{"formula": "lead metatantalate", "sg": "C2/m", "xc": "r2SCAN+rVV10", "average volume per atom [Å³ per atom]": 14.7}
{"formula": "B₂AsN", "sg": "P4̄m2", "case": "biaxial ε∥ = +1.5%, (001) plane", "xc": "GFN1-xTB (tight binding)", "average volume per atom [Å³ per atom]": 9.8}
{"formula": "hafnium zirconium germanide (HfZrGe)", "sg": "P4/nmm", "xc": "DFT-r2SCAN", "average volume per atom [Å³ per atom]": 19.7}
{"formula": "YCuAu₂ intermetallic", "sg": "I4/mmm", "xc": "DFT-HSE06", "average volume per atom [Å³ per atom]": 19.3}
{"formula": "Pb₃GeS₄", "sg": "Amm2", "xc": "DFT (LDA)", "average volume per atom [Å³ per atom]": 22.7}
{"formula": "ordered CdS₀.₈₇₅Se₀.₁₂₅", "sg": "P3m1", "xc": "AM05", "average volume per atom [Å³ per atom]": 25.8}
{"formula": "alpha-molybdenum(IV) telluride", "case": "-0.5% uniaxial deformation along [0001]", "xc": "r2SCAN+rVV10", "average volume per atom [Å³ per atom]": 25.7, "experiment": "unstrained MoTe2 (P63/mmc): volume = 24.96 Å³/atom (diffraction)"}
{"formula": "NbFe₂In intermetallic", "sg": "Fm3̄m", "xc": "MACE-MPA-0 (machine-learned potential)", "average volume per atom [Å³ per atom]": 14.9}
{"formula": "antiperovskite Ca3SnO", "sg": "Pm-3m", "case": "+1.5% biaxial strain in the (110) plane", "xc": "DFT-r2SCAN", "average volume per atom [Å³ per atom]": 22.9, "experiment": "unstrained Ca3SnO (Pm-3m): volume = 22.59 Å³/atom (diffraction)"}
{"formula": "nickel indium antimonide (Ni₃In₂Sb)", "sg": "P6/mmm", "xc": "SG4", "average volume per atom [Å³ per atom]": 16.7}
{"formula": "Ba₃Mg₃Sb₂AsH₃", "sg": "R3", "xc": "TM", "average volume per atom [Å³ per atom]": 23.7}
{"formula": "Ca₂Rh₃Li intermetallic", "sg": "R3̄m", "xc": "DFT-PBEsol", "average volume per atom [Å³ per atom]": 17.3}
{"formula": "Al5As4Sb", "sg": "I-4", "case": "-0.8% uniaxial strain along [001]", "xc": "DFT-PBEsol", "average volume per atom [Å³ per atom]": 24.0}
{"formula": "Zr₂ZnAl intermetallic", "sg": "I4/mmm", "xc": "DFT-r2SCAN", "average volume per atom [Å³ per atom]": 18.8}
{"formula": "Na2BaSrBi2", "sg": "P-4m2", "xc": "N12", "average volume per atom [Å³ per atom]": 40.9}
{"formula": "lead zinc telluride (PbZn₃Te₄)", "sg": "P4̄3m", "xc": "HISS+SOC", "average volume per atom [Å³ per atom]": 32.8}
{"formula": "In3P2As", "sg": "P63mc", "xc": "GFN1-xTB (tight binding)", "average volume per atom [Å³ per atom]": 27.1}
{"formula": "ordered In₀.₂₅Al₀.₇₅P₀.₅Sb₀.₅", "sg": "R3m", "case": "biaxial ε∥ = +1%, (0001) plane", "xc": "PET-OMat-S (machine-learned potential)", "average volume per atom [Å³ per atom]": 27.1}
{"formula": "Au4CuGa", "sg": "Cmmm", "xc": "DFT-PBEsol", "average volume per atom [Å³ per atom]": 15.7}
{"formula": "Bi3O4I", "sg": "P4/mmm", "xc": "DFT (LDA)", "average volume per atom [Å³ per atom]": 18.7}
{"formula": "TiGeO₄", "sg": "I4̄m2", "case": "biaxial ε∥ = +2%, (001) plane", "xc": "DFT-r2SCAN", "average volume per atom [Å³ per atom]": 11.2}
{"formula": "La₂RhNi₂ intermetallic", "sg": "Immm", "xc": "DFT-r2SCAN", "average volume per atom [Å³ per atom]": 19.5}
{"formula": "H₂InI₃Br₂", "sg": "P1", "xc": "HSE06+D3(BJ)", "average volume per atom [Å³ per atom]": 32.2}
{"formula": "InPSTe₃", "sg": "P1", "xc": "PET-OMAD-S+D3(BJ) (machine-learned potential)", "average volume per atom [Å³ per atom]": 28.1}